Formula; Space group; System; experimental value; Theory; Remark; Calculated Eg [eV]
CuNa2BP2; #72; -; -; hybrid DFT (HSE06); -; 1.1
ZnTi2; #166; ISPIN = 1; -; HSE06+D3; -; 0.0
SnLa2Te3; #137; -; -; HSEsol; -; 0.3
Cd4RbP3; #123; -; -; hybrid DFT (HSE06); -; 1.1
ilmenite-type VCuO3; #148; -; -; DD-r2SCANH with spin-orbit coupling; -; 1.0
Pt3S2Br2; #71; -; -; HSE06+D3; -; 1.5
MnTaO3F; Cc; -; -; r2SCAN+U; -; 2.8
AgNaGeS3; #9; -; -; HSEsol; -; 2.6
Rb2AsTe3; #2; -; -; r2SCAN+rVV10; -; 0.3
KF; Fm-3m; -; band gap = 10.8 eV; DD-r2SCANH; -; 12.2
Al3AsP2; #36; -; -; hybrid DFT (HSE06); -; 2.6
Bi2MgTe4; R-3m; -; -; HSE06 with spin-orbit coupling; -; 0.1
lithium zinc nitride; #216; -; band gap = 1.91 eV (at an unstated temperature); HSE06 with spin-orbit coupling; -; 1.9
CuNa3C4; #160; -; -; DD-r2SCANH with spin-orbit coupling; -; 5.0
AuAgBr2; #12; -; -; hybrid DFT (HSE06); -; 2.8
Ruddlesden-Popper ZrBa2O4; #139; -; -; DFT-PBE; -; 3.1
Au4Ho3; #148; -; -; DFT-PBE; 4f levels left out; 0.0
SmSI-type hafnium nitride chloride; -; -; band gap = 3.5 eV (β, indirect, approximate); G0W0 with spin-orbit coupling; -; 3.5
Li11Sr2O3N3; P-6m2; -; -; DFT (r2SCAN); -; 2.5
InCsF3; #225; -; -; hybrid DFT (HSE06); -; 4.0
FeAg2GeSe4; #121; -; -; DFT (r2SCAN); -; 0.7
Mg(ClO4)2·2H2O; #12; -; -; r2SCAN+D3; -; 6.5
PdLi2O2; #71; -; -; evGW0; -; 3.5
monoclinic promethium oxide; -; -; -; hybrid DFT (HSE06); 4f levels left out; 5.2